{"compound": "SrAgSi", "space_group": "P63/mmc", "method": "DFT-PBEsol", "density of electronic states g(E) within roughly 0.2 eV on either side of the Fermi level [states/eV per atom]": 0.859, "Hill shear modulus [GPa]": 26.05, "VRH Young's modulus [GPa]": 67.88, "single-crystal elastic constant C11 [GPa]": 108.7, "single-crystal elastic constant C12 [GPa]": 61.14, "single-crystal elastic constant C13 [GPa]": 33.95}
{"compound": "InAl3PSb3", "space_group": "R3m", "method": "hybrid DFT (HSE06)", "remark": "without LO-TO splitting", "highest optical phonon frequency at Γ [1/cm]": 426}
{"compound": "BaAuZn2", "space_group": "R-3m", "system": "on the lattice of BaPdZn2", "method": "DFT-PBEsol", "softest optical mode frequency at q = 0 (negative if unstable) [1/cm]": 38.95}
{"compound": "SrAl4O7", "space_group": "C2/c", "observed": "volume 13.03 Å³/atom (diffraction)", "method": "DFT-PBEsol", "mean atomic volume [Å3/atom]": 13.1}
{"compound": "Ge2Sn2SSe3", "space_group": "Pmm2", "method": "DFT (r2SCAN)", "mean atomic volume [Å3/atom]": 25.0}
{"compound": "SrEuIr4Ge4", "space_group": "Cmmm", "method": "DFT (r2SCAN)", "bulk modulus [GPa]": 114}
{"compound": "L10 AuCu", "space_group": "P4/mmm", "system": "-1.6% uniaxial strain along [001]", "method": "DFT (r2SCAN)", "remark": "without LO-TO splitting", "highest optical phonon frequency at Γ [1/cm]": 193}
{"compound": "ZnScAsSe", "space_group": "R3m", "method": "hybrid DFT (HSE06)", "mean atomic volume [Å3/atom]": 26.0}